Simulation summary

Pb7 S3 Se4 (#160) by HSE06 (remark: doubtful) -> harmonic average of the effective mass of holes over crystal directions 0.141 m₀
Mg2Y3Sc (P4/mmm), +1.5% uniaxial strain along [100] by PBEsol (remark: without LO-TO splitting) -> highest optical phonon frequency at Γ 225 cm-1
PdPt7Ge2 (Cm) by r2SCAN -> atomic volume 16.1 Å³ per atom
TiCr2SiC4 (P3m1) by r2SCAN (remark: without LO-TO splitting) -> highest optical phonon frequency at Γ 753 cm-1
Cd5HgS6 (P31m), on the lattice of Cd5HgSe6 by LDA -> calculated E_gap 0.35 eV
CrP (chromium(III) phosphide) (#63) by TM -> formation enthalpy -0.35 eV atom⁻¹ [experiment: CrP (Pnma): formation enthalpy -124 kJ/mol (give or take 0.044, at 298 K, by chemical transport)]
Ga1 In1 S3 (#194) by vdW-DF3-opt2 -> elastic constant C44 35.02 GPa, Poisson's ratio (Voigt–Reuss–Hill average) 0.348, longitudinal wave velocity of the polycrystalline aggregate 4.995 km/s, transverse sound velocity v_t of the polycrystalline aggregate 2.413 km/s, Debye temperature from elastic constants 291.0 K
Pd3Se2 (R32), at 5 GPa by MACE-MPA-0 (machine-learned potential) -> atomic volume 18.1 Å³ per atom
SrTe (P63/mmc), at 3 GPa by HSE06 -> calculated E_gap 2.45 eV [experiment: SrTe (Fm-3m) at ambient pressure: smallest direct gap 3.6 eV (optical spectroscopy)]
SnGe5Si2 (Cmm2), +1.5% biaxial strain in the (001) plane by PET-OMat-S (machine-learned potential) -> energy difference ΔE with respect to the unstrained lattice 3.692 meV atom⁻¹, average in-plane stress (tensile positive) 1.536 GPa
Al4 Pd1 Ru3 (#47) by PBEsol -> bulk elastic modulus 208 GPa
orthorhombic SiS2 (Ibam) by HSE06+D3 (remark: doubtful: the k-points may have missed a band edge, or a crossing of bands) -> calculated E_gap 4.06 eV
Ca1 Cd2 O4 Rb2 (#12) by HSE06 -> calculated E_g^dir 2.597 eV, harmonic average of the effective mass of holes over crystal directions 1.811 m₀
Al1 Ba1 Ga2 Zn1 (#119) by SevenNet-0 (machine-learned potential) -> shear modulus (VRH average) 10.76 GPa, E_VRH 29.70 GPa, elastic constant C11 57.64 GPa, elastic constant C12 27.41 GPa, elastic constant C13 35.55 GPa, elastic constant C33 62.08 GPa
Ag1 Ca2 In1 (#225) by PBEsol -> atomic volume 25.8 Å³ per atom
Ag1 Al3 Zr4 (#47) by SOGGA -> formation enthalpy -0.35 eV atom⁻¹
As1 Ge1 Rh2 Sr1 (#42) by r2SCAN -> a-axis length 5.879 angstrom, lattice constant b 5.874 angstrom, cell parameter along the c axis 11.13 angstrom, density 7.623 g/cm3, mean distance to the closest neighbouring atom 2.611 angstrom, mean Sr–neighbor distance (20 nearest neighbors) 3.528 angstrom
C4 Ta1 Ti7 (#160) by PBEsol (remark: doubtful) -> intrinsic resistivity at 300 K 61.5 μΩ·cm
Au4 Nb5 V3 (#1) by PBEsol -> calculated E_gap 0.00 eV
SnPbW2S8 (P1) by r2SCAN+rVV10 -> formation enthalpy -0.41 eV atom⁻¹
Ta3Sn (Cmcm) by HSE06 -> lowest zone-center optical phonon frequency (negative if imaginary) -120.1 cm-1
T′-lanthanum copper oxide, -2% (001) biaxial strain by PBEsol+DMFT -> largest long-lived d-shell local moment in the paramagnetic state 0.166 μ_B, instantaneous d-shell moment (maximum over sites) 0.750 μ_B, mass enhancement m*/m 1.564
Ge3 O8 Ti1 (#21) by optB88-vdW -> mixing energy relative to TiO2 and GeO2 in the I41/amd structure 10.55 meV atom⁻¹
Mg2ZnCdO4 (I-4) by PBEsol -> calculated E_gap 1.47 eV
Ge1 Mo1 Si1 (#153) by HSE06 -> a-axis length 4.674 angstrom, cell parameter along the c axis 6.652 angstrom, density 7.785 g/cm3, mean distance to the closest neighbouring atom 2.590 angstrom, distance from silicon to the closest atom in its first coordination shell 2.589 angstrom, maximum first-shell bond length around silicon 2.711 angstrom
As4 Ge1 Si1 Zn2 (#82) by PBE0 -> atomic volume 22.1 Å³ per atom
Ge3 Pb1 Si3 Sn1 (#6) by PBEsol -> atomic volume 25.0 Å³ per atom
Cu2 In1 S4 Si1 (#121), constrained to the AuCu2SiS4 lattice by HSE06 -> calculated E_gap 0.00 eV
Ga1 In2 N3 (#6) by SOGGA11 -> Debye temperature from elastic constants 400.0 K
AuSn (P21/m) by PBEsol -> intrinsic resistivity at 300 K 12.0 μΩ·cm [experiment: AuSn (P63/mmc): resistivity 8 μΩ cm (298 K)]
Ag1 As1 Li2 S4 (#121) by r2SCAN -> m_e* 0.62 m₀
Ag1 Al6 Cu1 Ta4 (#12) by MACE-MPA-0 (machine-learned potential) -> bulk elastic modulus 169 GPa